Calculated properties

Within PET-OMAD-S (machine-learned potential), Al2 Ga1 N2 P1 in #4 is found to have a ΔE$_{f}$ of -0.83 eV per atom.

Experiment gives CoFe0.5Al0.5 (Pm-3m) an ordered moment of 2.68 μB (film, 10 nm, for Fe, 300 K, XMCD sum rules). Within r2SCAN+rVV10, Al1 Co2 Fe1 in #123 is found to have a near-Fermi-level density of states (DOS, window half-width ≈ 0.2 eV) of 0.234 states/eV per atom, a ⟨v$_{F}$⟩ of 5.683 10⁵ m/s, a spin polarization ratio near the Fermi energy of 57.59 % and a largest local spin magnetic moment μ$_{spin}$ of 2.933 Bohr magnetons.

Within vdW-DF2, C2 F2 O6 Rb5 Tl1 in #6 is found to have a ΔE$_{f}$ of -2.09 eV per atom.

Al1 Pd2 in #12 was studied in rVV10 (remark: doubtful: it includes the strain energy of another functional's geometry), where its ΔE$_{f}$ equals -0.66 eV per atom.

Within PET-MAD-S 1.6 (machine-learned potential), orthorhombic caesium lead bromide (uniaxial strain ε = +1.6% along [010]) is found to have an energy relative to the unstrained structure of 0.581 meV per atom and a tension-positive uniaxial stress of 0.304 GPa.

ZnSnSeO6 in P312 (on the lattice of CdSnSeO6) was studied in r2SCAN meta-GGA (remark: without LO-TO splitting), where its maximum zone-center phonon frequency (no LO-TO splitting) equals 631 cm-1.

Within GGA-PBEsol, Li1 Nb1 O6 Te1 in #146 is found to have an average volume per atom of 11.4 A^3/atom.

Within HSE06 hybrid DFT, Mn1 Pt1 Ta1 Ti1 in #216 is found to have an average volume per atom of 15.0 A^3/atom.